Crystal & Symmetry & Case & Theory & Remark & Result & measured \\
\hline
Fe$_{3}$Al$_{2}$Ge & P6$_{3}$/mmc, hexagonal & - & r2SCAN with spin–orbit coupling & - & orbital moment μ$_{L}$ of Fe for spins parallel to the c axis 0.054 Bohr magnetons; Fe orbital moment for magnetization along the a axis 0.050 Bohr magnetons & - \\
LaSbSe & P4/nmm, tetragonal & - & r2SCAN+rVV10 & - & energy above hull (E$_{hull}$) 0.0 meV/atom & - \\
EuCrGeO$_{5}$ & Pbam, orthorhombic & - & r2SCAN+U shifted to the HSE06 gap & - & n(589 nm) 1.92 & - \\
CaCu & R$\bar{3}$m, rhombohedral & - & r2SCAN+rVV10 & - & lowest plasmon energy ħω_pl 2.89 eV; width of the transparent region above the plasmon frequency 0.00 eV & - \\
bixbyite In$_{2}$O$_{3}$ & - & chromium in an interstitial position & DD-RSH-CAM & - & emission FWHM at 300 K for electron capture in charge state +4 0.86 eV & - \\
RhAuZn$_{2}$ & P4/mmm, tetragonal & Au-197 Mossbauer data & r2SCAN & - & QS(Au) -2.05 mm/s; EFG tensor eigenvalue V$_{zz}$ for Au -19.3 ×10²¹ V/m²; EFG asymmetry (Au) 0.00 & - \\
Ta$_{2}$FeRh & P4/mmm, tetragonal & - & r2SCAN with spin–orbit coupling & - & orbital moment μ$_{L}$ of Ta for spins parallel to the c axis 0.007 Bohr magnetons; orbital moment μ$_{L}$ of Rh for spins parallel to the c axis 0.007 Bohr magnetons; Ta orbital moment for magnetization along the a axis 0.013 Bohr magnetons; Rh orbital moment for magnetization along the a axis 0.016 Bohr magnetons & - \\
La3CoRu & P21/m & - & r2SCAN & - & Néel transition temperature 166 K & - \\
ordered Hg$_{0.5}$Cd$_{0.5}$S & P3m1, trigonal & - & r2SCAN+rVV10 & - & Hg RMS displacement per axis at 298 K 0.190 Å; Cd RMS displacement per axis at 298 K 0.145 Å; S RMS displacement per axis at 298 K 0.136 Å & - \\
LaFeNi & Imma & - & r2SCAN with spin–orbit coupling & - & magnetic anisotropy constant K 0.21 MJ/m³; MAE 0.068 meV per magnetic atom & - \\
LaRu$_{2}$IrB$_{2}$ & Cmmm, orthorhombic & - & r2SCAN & - & EFG tensor eigenvalue V$_{zz}$ for Ir -20.1 ×10²¹ V/m²; EFG asymmetry (Ir) 0.01 & - \\
Cs$_{2}$KVF$_{6}$ & R$\bar{3}$m, rhombohedral & - & r2SCAN with spin–orbit coupling & - & magnetic anisotropy constant K -0.12 MJ/m³; MAE -0.14 meV per magnetic atom & - \\
sodium(110)/lithium aluminate (100) interface & - & - & r2SCAN+rVV10 & - & vertical distance across the interface 1.80 Å & - \\
Hf3Co2Ni & Cmmm & - & r2SCAN with spin–orbit coupling & - & magnetic anisotropy constant K 0.94 MJ/m³; MAE 0.28 meV per magnetic atom & - \\
magnesium thioaluminate/molybdenum diselenide van der Waals heterostructure & - & - & r2SCAN+rVV10 & - & interface dipole -0.093 eV & - \\
AgMo(SO$_{4}$)$_{2}$ & C2/m, monoclinic & - & r2SCAN+U shifted to the HSE06 gap & - & 589 nm refractive index along an indicatrix axis inclined at 27° to a 1.81; refractive index for 589 nm light polarised parallel to the b-axis 1.81; RI at 589 nm (27° from the c axis) 1.84 & - \\
CuCrF$_{6}$ & R$\bar{3}$, rhombohedral & at 300 K & r2SCAN+U & - & percentage ratio of third-order to harmonic forces under classical thermal sampling 19; percentage contribution of four-phonon processes to the scattering of heat-carrying phonons 7; percent of lattice heat conduction due to interband phonon tunneling 3 & - \\
HfRuRhSn & I$\bar{4}$m2, tetragonal & - & r2SCAN & - & density of states at the Fermi level 0.26 per eV per atom & - \\
TiMnCo$_{2}$Pt$_{2}$Al$_{2}$ & P$\bar{4}$m2, tetragonal & - & r2SCAN with spin–orbit coupling & - & orbital moment μ$_{L}$ of Ti for spins parallel to the c axis -0.027 Bohr magnetons; orbital moment μ$_{L}$ of Mn for spins parallel to the c axis 0.031 Bohr magnetons; orbital moment μ$_{L}$ of Pt for spins parallel to the c axis 0.029 Bohr magnetons; Ti orbital moment for magnetization along the a axis -0.052 Bohr magnetons; Mn orbital moment for magnetization along the a axis 0.037 Bohr magnetons & - \\
UNiRuPt & Pmmm, orthorhombic & - & r2SCAN & - & EFG tensor eigenvalue V$_{zz}$ for Pt -17.2 ×10²¹ V/m²; EFG asymmetry (Pt) 0.23 & - \\
Ba5NbN4F2 & Amm2 & - & r2SCAN shifted to the HSE06 gap & - & calculated onset energy in excess of the band gap E$_{g}$ 0.37 eV; photon energy hν at the 10 per micron onset of direct absorption 1.25 eV; direct absorption coefficient at 589 nm 5.5 per μm; limiting efficiency of a 0.5-micrometre-thick solar cell based on the direct absorption spectrum 19.0 % & - \\
La$_{2}$AuSb & Cmcm, orthorhombic & Au-197 Mossbauer data & r2SCAN+rVV10 & - & QS(Au) 2.06 mm/s; EFG tensor eigenvalue V$_{zz}$ for Au 19.3 ×10²¹ V/m²; EFG asymmetry (Au) 0.19 & - \\
ordered Mg$_{0.8}$Cd$_{0.2}$Te & P3m1, trigonal & - & r2SCAN+rVV10 and r2SCAN & - & Froehlich coupling parameter of the electron polaron 0.611; conduction-band polaron binding energy 19 meV; electron polaron effective mass 0.26 m0 & - \\
interface of aluminum arsenide with In$_{0.5}$Al$_{0.5}$P grown on AlP$_{0.625}$Sb$_{0.375}$(001) & - & - & HSE06 with spin–orbit coupling & - & conduction band offset (In$_{0.5}$Al$_{0.5}$P relative to AlAs) 0.077 eV & - \\
Sr$_{3}$GeO$_{5}$ & P4/ncc, tetragonal & aluminum replacing germanium, in the growth that favours it most & r2SCAN with HSE06 band edges & further charges may be stable & defect formation energy ΔH$_{D}$,q (q = 0, E$_{F}$ = E$_{V}$) 0.50 eV; defect formation energy ΔH$_{D}$,q (q = -1, E$_{F}$ = E$_{V}$) 1.55 eV & - \\
Na$_{2}$TlMnF$_{8}$ & C2/m, monoclinic & - & r2SCAN with spin–orbit coupling & - & orbital moment per Mn atom for M ∥ [1 0 −0.70] -0.023 Bohr magnetons; orbital moment per Mn atom for M ∥ [0.64 0 1] -0.012 Bohr magnetons & - \\
Immm CsS(101) on a R3m germanium telluride (11$\bar{2}$0) substrate & - & - & r2SCAN+rVV10 with HSE06 band edges & this method missed its lab check & conduction band offset (CsS relative to GeTe) 0.00 eV & - \\
Ti3Rh2Au3 & P-62m & 197Au Mössbauer spectrum & r2SCAN & - & QS(Au) 2.14 mm/s; EFG tensor eigenvalue V$_{zz}$ for Au 19.6 ×10²¹ V/m²; EFG asymmetry (Au) 0.41 & - \\
Ca3La & R-3m & - & r2SCAN & - & average partial charge on calcium by Bader partitioning 0.42 e; average partial charge on lanthanum by Bader partitioning -1.08 e & - \\
tetragonal CsAuBr3 perovskite & - & cell and ions relaxed in r2SCAN+rVV10 & G0W0 and the Wannier-Mott model, for the lowest exciton, which may be dark or indirect & estimated for the indirect exciton, with the direct one at 0.93 eV, and with the binding by the Wannier–Mott model & calculated E$_{g}$ (optical) 0.88 eV & band gap 1.6 eV (optical measurement) \\
Zr$_{4}$Ru$_{3}$Ir & Pmmm, orthorhombic & - & r2SCAN & - & EFG tensor eigenvalue V$_{zz}$ for Ir 6.81 ×10²¹ V/m²; EFG asymmetry (Ir) 0.15; absolute value of the nuclear quadrupole coupling constant of iridium 134 MHz; highest pure quadrupole resonance frequency of iridium 67.4 MHz & - \\
La8RuAu2C & P-1 & - & r2SCAN & - & absolute value of the nuclear quadrupole coupling constant of gold 145 MHz; highest pure quadrupole resonance frequency of gold 72.4 MHz & - \\